formula; symmetry; method; cell volume per atom [A^3/atom]; expt.
DyAsTe; Pnma, #62; r²SCAN+rVV10; 24.8; volume = 24.71 Å³/atom (153 K, diffraction)
GaBe2CuS4; I-42m, #121; DFT (r2SCAN); 16.4; -
Ba3ZnB5O10(PO4) (BZBP); Pmn2_1, #31; DFT (r2SCAN); 12.6; -
YAl3N4; Cm; DFT (r2SCAN); 12.2; -